DFT results

K5H4F (C2/m, No. 12) by HSE06 -> density 1.655 g/cc, average distance from each atom to its closest neighbor 2.766 Å, a-axis length 13.13 Å, unit-cell parameter b 3.956 Å, unit-cell parameter c 9.703 Å, β angle of the conventional unit cell 119.5 °
BaGaSi (barium gallium silicide) (P-6m2, No. 187) by PBEsol -> V/N 26 A^3/atom
Ba2SbAs3Bi2 (P1, No. 1) by r2SCAN -> V/N 33 A^3/atom
Al3AsSb2 (Imm2) by PBEsol -> electron effective mass 0.35 mₑ
intermetallic Hf2Co (I4/mcm, No. 140) by HSE06 (remark: without LO-TO splitting) -> highest-frequency Γ mode without LO–TO splitting 227 1/cm
cadmium telluride (P4_2/mnm, No. 136) by bond-order (force field) -> V/N 36 A^3/atom [experiment: CdTe (F-43m): volume = 34.01 Å³/atom (diffraction)]
Na2SiS3 (Cmc2_1, No. 36) by MACE-MPA-0 (machine-learned potential) -> V/N 25 A^3/atom
Sb2S2Se (R-3m) by PET-MAD-S 1.6+D3(BJ) (machine-learned potential) -> softest optical mode frequency at q = 0 (negative if unstable) 56.16 1/cm
NaTlI2 (sodium thallium iodide) (R3m, No. 160) by PBEsol (remark: without LO-TO splitting) -> highest-frequency Γ mode without LO–TO splitting 126 1/cm
MgTi4InN2 (magnesium titanium indium nitride) (P-6m2, No. 187) by HSE06 -> calculated E_gap 0.0 eV
magnesium tungstate (I4_1/a, No. 88) by r2SCAN -> softest optical mode frequency at q = 0 (negative if unstable) 84.49 1/cm, direction-averaged optical dielectric constant 3.994, orientationally averaged refractive index in the long-wavelength limit 1.998 [experiment: MgWO4 (P2/c): refractive index = 2.016 (at 1064 nm, middle principal value, prisms)]
intermetallic VRu3 (P6_3/mmc, No. 194) by HSE06 -> V/N 13 A^3/atom
Sr2SF2 (P-3m1, No. 164) by PBEsol -> total (electronic + ionic) dielectric constant 9
Ca4N2ClI (R-3m, No. 166) by DD-RSH-CAM+SOC -> calculated E_gap 3.8 eV
Mg2NF (I4_1/amd, No. 141), (110)-plane biaxial strain: -2% by PBEsol -> a-axis length 4.157 Å, unit-cell parameter c 9.816 Å, density 3.197 g/cc, average distance from each atom to its closest neighbor 2.107 Å, shortest Mg–X distance (X in the first shell) 2.107 Å, longest Mg–neighbour distance in the first coordination sphere 2.111 Å [experiment: unstrained Mg2NF (I41/amd): a = 4.186, c = 10.042 Å (diffraction); unstrained Mg2NF (tetragonal, I41/amd): density = 3.07 g/cm³ (X-ray density, powder X-ray diffraction)]
AlB2P2As (I-4m2, No. 119) by evGW0@r2SCAN -> calculated E_gap 1.5 eV
TiNbGeC (P63mc) by r2SCAN+SOC -> ΔEf -0.8 eV atom⁻¹
CaAuMnSi2 (calcium gold manganese silicide) (I-4m2, No. 119) by r2SCAN -> softest optical mode frequency at q = 0 (negative if unstable) 95.23 1/cm
LuZrTaO6 (lutetium zirconium tantalum oxide) (P4_2nm, No. 102) by SevenNet-l3i5 (machine-learned potential) -> softest optical mode frequency at q = 0 (negative if unstable) 66.95 1/cm
MgZn4Se2Te3 (I-4m2), -1.2% uniaxial strain along [001] by HSE06 -> calculated E_gap 2.1 eV
AgCuSc2Se4 (silver copper scandium selenide) (I-42m, No. 121) by r2SCAN -> total (electronic + ionic) dielectric constant 10
kesterite copper zinc germanium sulfide (I-4, No. 82) by PET-OMat-S (machine-learned potential) -> softest optical mode frequency at q = 0 (negative if unstable) 75.15 1/cm
Ca3AlO (calcium aluminum oxide) (Pm-3m, No. 221) by SG4 -> V/N 22 A^3/atom
InAl3N2As2 (P3m1, No. 156) by HISS -> calculated E_gap 0.0 eV
LaAl2Sb (lanthanum aluminum antimonide) (P4/mmm, No. 123), fixed LaSn2Sb cell by MS-B86bl -> calculated E_gap 0.0 eV
Cu4SnP10 (copper tin phosphide) (R3m, No. 160) by LDA (remark: doubtful: it includes the strain energy of another functional's geometry) -> ΔEf -0.1 eV atom⁻¹
magnesium silver antimonide (P6_3mc, No. 186) by LAK -> calculated E_gap 0.0 eV [experiment: MgAgSb (I-4c2): band gap = 0.16 eV (estimate from experiment)]
intermetallic La2NiSn (R3m, No. 160) by vdW-DF -> ΔEf -0.3 eV atom⁻¹
CsK2I3 (P-3m1) by N12 -> mh* (harmonic average over directions) 1.347 mₑ, G_Hill 5.09 GPa, Young's modulus E in the Hill approximation 12.97 GPa, elastic stiffness coefficient c11 15.60 GPa, elastic stiffness coefficient c12 5.33 GPa
AgTlSe2 (R-3m), -1.2% biaxial strain in the (11-20) plane by PBEsol -> DOS within ~0.2 eV of EF 0.621 states/eV per atom, average electron speed at the Fermi level 5.637 10⁵ m/s, strain energy per atom 1.916 meV per atom, direction-averaged in-plane stress σip (positive for tension) -1.179 GPa
LaY3Se8 (Cm) by PET-OMAD-S+D3(BJ) (machine-learned potential) (remark: doubtful: the cell and its end members may not have kept one structure) -> energy relative to the composition-weighted average of LaSe2 and YSe2 in their C2/m forms 10.44 meV per atom
ordered GeS0.5Se1.5 (P-1, No. 2) by rVV10 -> DOS within ~0.4 eV of EF 0.511 states/eV per atom